Computed values

At the PBE+D3 level, a cadmium substitutional on gold in hexagonal LiAuSn in No. 194 (with 25% cadmium) shows a density of states within about 0.4 eV of the Fermi level of 0.299 states/eV per atom.
At the DFT (PBEsol) level, rhombohedral RbGdSe₂ in No. 166 shows a calculated band gap of 1.4 eV.
At the WC level, the (001) surface of C54 TiSi2 in Fddd (4.3 Å film) (remark: doubtful: it includes the strain energy of another functional's geometry) shows a surface energy of 2.0 J/m2.
According to DFT (PBE), a neutral vacant lanthanum site in rhombohedral CsLaS₂ in No. 166 (biaxial ε_∥ = +2%, (0001) plane in the ordered lattice's basis, cell size 28 atoms) has a net spin moment of the cell of 2.992 μB and a largest spin moment on one atom of 0.188 μB.
According to rev-vdW-DF2, a two-dimensional (2D) nanosheet of monoclinic TaMoO₄ in No. 6 (1-layer-thick film) has a density of states within about 0.2 eV of the Fermi level of 0.310 states/eV per atom.
According to DFT (PBE), 2H-indium arsenide has a volume of 30 Å³/atom. As measured, InAs (F-43m) has a volume of 27.79 Å³/atom (diffraction).
At the MACE-MPA-0+D3(BJ) (machine-learned potential) level, the (100) surface of Ca4Bi2O in I4/mmm (7.1 Å film) shows a surface energy of 1.0 J/m2.
According to DFT (r2SCAN), a neutral vacant zinc site (site 1 of 2) in monoclinic Mg₂CdZn₂O₅ in No. 8 (30-atom cell, chemical potentials of the pure elements) has a formation energy of 6.4 eV.
At the hybrid DFT (HSE06) level, a two-dimensional (2D) nanosheet of trigonal ZrSn₃Se₈ in No. 164 (2 monolayers) shows an ionization potential of 6.5 eV.
At the MS2 level, a neutral P-on-Ga antisite in zinc-blende GaP in F-43m (32-atom cell, Ga-rich) (remark: doubtful: it includes the strain energy of another functional's geometry) shows a formation energy of 4.2 eV.
According to DFT (LDA), the (100) surface plane of tetragonal Cs₂TiBrICl₄ in No. 107 (14.8 Å thick layer) has an electron affinity of 5.0 eV.
At the vdW-DF-C09 level, the (100) surface plane of orthorhombic HfZrSi₄ in No. 51 (3.7 Å thick layer) shows a density of states within about 0.2 eV of the Fermi level of 0.589 states/eV per atom.
At the PBE+D3(BJ) level, a neutral selenium antisite on the tungsten site (next to 6 Se) in hexagonal tungsten sulfoselenide in No. 187 (24-atom cell, chemical potentials of the pure elements) shows a formation energy of 5.2 eV.
At the DFT (r2SCAN) level, rhombohedral aluminum carbide in No. 166 shows a volume of 11 Å³/atom. In experiments on Al4C3 (R-3m), the volume is 11.42 Å³/atom (diffraction).
According to DFT (r2SCAN), tetragonal ZnAlGaSe₄ in No. 82 has an elastic constant C33 of 70.76 GPa, an elastic constant C44 of 38.29 GPa, a highest zone-centre vibration of the computed cell of 367.1 cm⁻¹, an energy of mixing from ZnAl2Se4 and ZnGa2Se4 in the I-4 structure of 1.318 meV/atom, a Poisson's ratio (Hill average) of 0.245 and a longitudinal speed of sound in a polycrystal of 4.155 km/s.
According to DFT (PBE), the (010) surface plane of monoclinic Sc₂AlIn₃N₆ in No. 12 (14.3 Å thick layer) has an ionization potential of 3.7 eV.
At the EAM (force field) level, the (001) surface plane of tetragonal FeCo₂ in No. 139 (15.9 Å thick layer) shows a surface energy of 2.0 J/m2.
At the DFT (PBEsol) level, the (100) surface plane of stishovite (silica) in No. 136 (12.6 Å thick layer) shows an electron affinity of 4.0 eV. As measured, SiO2 (phase not stated) has an electron affinity of 0.9 eV.
According to SevenNet-l3i5 (machine-learned potential), O substituting for N in TaNbN2 in P-6m2 (1 in 24) has a substitution energy of -0.8 eV.
According to DFT (PBE), Cd3ZnS4 in Pmm2 has a bulk modulus of 57 GPa.
According to RPBE, the (11-20) surface plane of rhombohedral cadmium tin arsenide in No. 166 (4.0 Å thick layer) (remark: doubtful: it includes the strain energy of another functional's geometry) has a surface energy of 0.0 J/m2.
At the WC level, orthorhombic Ta₂W₂C₃N in No. 42 shows a formation energy of -0.6 eV/atom.
According to hybrid DFT (HSE06), a two-dimensional (2D) nanosheet of rhombohedral bismuth telluride in No. 166 (3 monolayers) has a calculated smallest direct gap of 0.766 eV. In experiments on bulk Bi2Te3 (R-3m), the smallest direct gap is 0.18 eV.
At the DFT (LDA) level, the (11-20) surface plane of rhombohedral Cd₂Zn₃S₃Se₂ in No. 160 (7.9 Å thick layer) shows an electron affinity of 4.2 eV.